DFT results

Q: What does GFN1-xTB (tight binding) give for Ti₂CN in C2/m (R-3m order)?
A: The V/N is 9.5 Å³/atom.

Task: estimate the revTPSS result for epsilon-Fe2N-type W₂C.
Answer: V/N 12.3 Å³/atom

Task: estimate the Tersoff (force field) result for GeSi₁₃ in Cm (-3% biaxial strain in the (001) plane).
Answer: V/N 19.5 Å³/atom

Task: estimate the DFT-PBE result for GeSi3C6 in Cm (-1.2% biaxial strain in the (010) plane).
Answer: V/N 9.8 Å³/atom

Q: What does RPBE give for Zn₂CdO₃ in Cm?
A: The V/N is 14.4 Å³/atom.

Q: What does SevenNet-l3i5 (machine-learned potential) give for RuCa₂O₄ in I4/mmm?
A: The V/N is 12.9 Å³/atom.
Experimentally, RuCa2O4 (Pbca) has a volume of 12.69 Å³/atom (diffraction).

Q: What does DFT (LDA) give for ordered In₀.₆Ga₀.₄Sb in R3m?
A: The V/N is 31.5 Å³/atom.

Q: What does PET-MAD-S 1.6 (machine-learned potential) give for β-Si₃N₄ (at 16 GPa)?
A: The V/N is 9.8 Å³/atom.
In experiments on Si3N4 (P63/m) at ambient pressure, the volume is 10.39 Å³/atom (150 K, diffraction).